| compound | space group | theory | result | expt. |
|---|---|---|---|---|
| YAlTe3 | Cmc21 | r2SCAN+rVV10 | mass per unit volume 4.83 g/cm^3; decomposition energy (negative if stable) 23 meV atom⁻¹; cohesion energy 4.20 eV/atom | - |
| NaCaMgAlSi4O12 | C2 | HSE06 hybrid DFT | calculated band gap Eg 7.1 eV | - |
| trisulfane (H2S3) | Fdd2 | r2SCAN+D4 | lattice energy 53.6 kJ/mol | - |
| GaAlP2 | P-4m2 | AFQMC on cohesion (with the RPA's size correction) | AFQMC cohesive energy 4.03 eV/atom; correlation fraction of the cohesive energy (E_coh^corr/E_coh) 41.4 % | - |
| LiMgPtGe | F-43m | derived from r2SCAN and from the RPA on formation and cohesion (on r2SCAN's orbitals) | shift in formation energy E_f on going from DFT to RPA 0.037 eV/atom | - |
| Sn5S6 | P-1 | r2SCAN meta-GGA | net magnetization 0.0 μ_B/atom | - |
| Ho2Ru3Ge5 | Ibam | r2SCAN meta-GGA | B0 151 GPa | - |
| Mg3NF3 | Pm-3m | HSE06 hybrid DFT | calculated lowest direct bandgap 5.36 eV | - |
| Ba3Mn2RuO9 | C2/m | r2SCAN+U | cell volume per atom 14 Å³ per atom | - |
| MgNiSnO4 | P4122 | r2SCAN meta-GGA | cell volume per atom 11 Å³ per atom | - |
| Cs2HfO3 | Cmcm | HSE06 hybrid DFT | calculated lowest direct bandgap 5.40 eV; mass per unit volume 6.27 g/cm^3; decomposition energy (negative if stable) -59 meV atom⁻¹ | - |
| Sc4Os7Ge6 | Im-3m | r2SCAN meta-GGA | B0 200 GPa | - |
| FeTe3O7Cl | P21/c | the RPA on the spins' coupling (on r2SCAN+U's orbitals) | FM stabilisation energy in the random-phase approximation (RPA) -19 meV per magnetic atom | - |
| pyrochlore Lu2Mn2O7 | - | r2SCAN meta-GGA | calculated band gap Eg 1.9 eV | - |
| YTi4N6 | Cmcm | r2SCAN meta-GGA | net magnetization 0.0 μ_B/atom | - |
| Rb2SiAs2 | Ibam | r2SCAN meta-GGA | B0 21 GPa | - |
| Y2O2(O2) | C2/m | DFT (PBEsol) | B0 152 GPa | - |
| TiTa2C2 | C2/c | r2SCAN+DMFT at 600 K with a fixed double counting | magnetic-ion contribution to the states at the poorer edge of the DMFT gap (0 if there is no gap or a wide band sets it) 0.00 % | - |
| HgBeTe2 | I-42d | r2SCAN+rVV10 | mass per unit volume 6.97 g/cm^3; decomposition energy (negative if stable) 13 meV atom⁻¹; cohesion energy 2.71 eV/atom | - |
| BaCd4Ge3 | P4/mmm | r2SCAN meta-GGA | net magnetization 0.0 μ_B/atom | - |
| zircon lutetium orthovanadate | - | r2SCAN meta-GGA | formation energy -3.2 eV/atom | - |
| C2Cl4F2 | C2/m | rev-vdW-DF2 | cell volume per atom 19 Å³ per atom | - |
| Nb5Pd4As4 | I4/m | r2SCAN meta-GGA | cell volume per atom 16 Å³ per atom | volume = 15.89 Å³/atom (diffraction) |
| Cu2CdSnTeSe3 | Cm | r2SCAN+rVV10 | mass per unit volume 5.88 g/cm^3; decomposition energy (negative if stable) 21 meV atom⁻¹; cohesion energy 3.34 eV/atom; DOS at the Fermi level 0.00 per eV per atom | - |